DFT results

[MACE-MPA-0 (machine-learned potential)] hexagonal Ca₃Ag [P-6m2]: elastic constant C44 = 10.89 GPa, Poisson's ratio (Hill average) = 0.349, longitudinal speed of sound in a polycrystal = 3.409 km/s, transverse speed of sound in a polycrystal = 1.643 km/s, elastic Debye temperature = 165.9 K
[DFT (PBEsol)] orthorhombic NbW₂MoSi₈ [Cmmm]: bulk modulus = 216 GPa
[r2SCAN meta-GGA] rhombohedral silver aluminum sulfide [R-3m] (remark: without LO-TO splitting): highest zone-center phonon frequency = 463 cm⁻¹
[HSE06 hybrid DFT] hexagonal K₂SeS [P6₃mc] (remark: doubtful: it includes the strain energy of another functional's geometry): energy of mixing from KS and KSe in the P63/mmc structure = 10.87 meV/atom
[HISS] Cd2Zn5O7 [R3m], on the lattice of Mg2Zn5O7: theoretical smallest direct gap = 1.917 eV
[r2SCAN meta-GGA] tetragonal NbNi [P4/mmm]: formation energy = -0.13 eV per atom [measured: NbNi (phase not stated): formation enthalpy = -45.2 kJ/mol, or -0.234 eV/atom]
[rev-vdW-DF2] M-LiTa₃O₈ (remark: doubtful: it includes the strain energy of another functional's geometry): formation energy = -2.98 eV per atom
[DFT (PBEsol)] tetragonal HfZrAu₂ [P4mm]: volume = 19.1 Å³ per atom
[DFT (PBEsol)] MgCdZnTe3 [R3m]: hole mass (harmonic mean over directions) = 0.238 m_e, shear modulus (Hill average) = 14.64 GPa, Young's modulus (Hill average) = 39.28 GPa, elastic constant C11 = 61.35 GPa, elastic constant C12 = 31.72 GPa
[r2SCAN meta-GGA] hexagonal SrIn₅ [P6/mmm]: lowest optical phonon at the zone centre (negative if imaginary) = 39.20 cm⁻¹
[rigid-ion Morse (force field)] pseudowollastonite-type strontium metasilicate, biaxial ε∥ = -1.6%, (100) plane: volume = 15.1 Å³ per atom [measured: unstrained SrSiO3 (C2/c): volume = 14.87 Å³/atom (293 K, diffraction)]
[r2SCAN meta-GGA] tetragonal Ti₂Nb₂CN₃ [P4mm]: density of states within about 0.2 eV of the Fermi level = 0.406 states/eV per atom